Calculated properties

MgTiPd₄ in Cmmm by SevenNet-0 (machine-learned potential) (remark: doubtful: it relaxed to a cell whose proportions differ from the given one's by over 8%) -> bulk modulus 139 GPa
Ga₃N₂As in I4̄m2 by LDA -> bulk modulus 132 GPa
AgPdAu₂In in P3m1 by PET-OMat-S (machine-learned potential) -> bulk modulus 96 GPa
Sc₆PtSe₂ in P6̄2m by PET-OMAD-S (machine-learned potential) -> bulk modulus 79 GPa
Ba₂SnTe₅ in Cm by PET-MAD-S 1.6 (machine-learned potential) -> bulk modulus 23 GPa
TaW₂Ti₄Cu₂ in C2/m by PBEsol -> bulk modulus 163 GPa
CrFe₃ in Pmmn by MACE-MPA-0 (machine-learned potential) -> bulk modulus 109 GPa
NbPtSSe₃ in P3m1 by r²SCAN+D3(BJ) -> bulk modulus 43 GPa
RbIrS₂ in P6₃/mmc by PBEsol -> bulk modulus 77 GPa
Ti₂RuNi₂Ga₅ in P4/mmm by PBEsol -> bulk modulus 152 GPa
CdRuNi₂C in P4/mmm by PBEsol -> bulk modulus 227 GPa
Hf2Ga2C in R-3m by r²SCAN -> bulk modulus 123 GPa
Ag₉Au in Pmmm by PBEsol -> bulk modulus 124 GPa
LaNi2Ga in P63/mmc by r²SCAN -> bulk modulus 92 GPa
Ta₃W₂ in C2/m by r²SCAN -> bulk modulus 244 GPa [measured: Ta0.6W0.4 (alloy, Im-3m): bulk modulus 237.9 GPa (298 K, ultrasonic pulse superposition)]
Ba₄RhP in C2/m by MACE-MPA-0 (machine-learned potential) -> bulk modulus 8 GPa